Simulation summary

r²SCAN+rVV10 gives ordered Sr2Zn0.5Cd0.5Bi2 (Cm, #8) a volume of 34 Å³ per atom. DFT-r2SCAN predicts that Cd2In2O5 (R3m, #160) has a volume of 15 Å³ per atom. DFT-PBEsol predicts that RbCrF6 (R-3, #148) (biaxial ε_∥ = -3.6%, (0001) plane) has a volume of 15 Å³ per atom. PET-OMat-S (machine-learned potential) predicts that CuAsS (P-3m1, #164) has a volume of 20 Å³ per atom. Experiment gives CuAsS (Pnma) a volume of 19.37 Å³/atom (diffraction). DFT-PBEsol gives Hg2Zn2TeS3 (Cm) a volume of 24 Å³ per atom. DFT-r2SCAN gives CsRbLi2SnSe4 (P2, #3) a volume of 31 Å³ per atom. DFT-r2SCAN predicts that Ta2CrCo3 (R-3m, #166) (remark: doubtful: the cells may be in different spin or electronic states, so their differences needn't come from the stated change) has a volume of 13 Å³ per atom. r²SCAN-L predicts that Mg2CdSc6In3 (C2/m, #12) (biaxial ε_∥ = +2.4%, (100) plane) has a volume of 23 Å³ per atom. rVV10 predicts that ordered In0.5Ga0.5Te0.25Se0.25S0.5 (Cm, #8) has a volume of 28 Å³ per atom. DFT-HSE06 predicts that rock-salt hafnium mononitride (Fm-3m, #225) (uniaxial strain ε = +1.2% along [111]) has a volume of 12 Å³ per atom. In the lab, unstrained HfN (Fm-3m) shows a volume of 11.53 Å³/atom (diffraction). DFT-PBEsol gives Li2ClI (I-42d) (+1.5% biaxial strain in the (001) plane) a volume of 26 Å³ per atom. MACE-MPA-0 (machine-learned potential) predicts that ZrNbGe2Sb2 (P4mm, #99) (biaxial ε_∥ = -2%, (001) plane) has a volume of 20 Å³ per atom.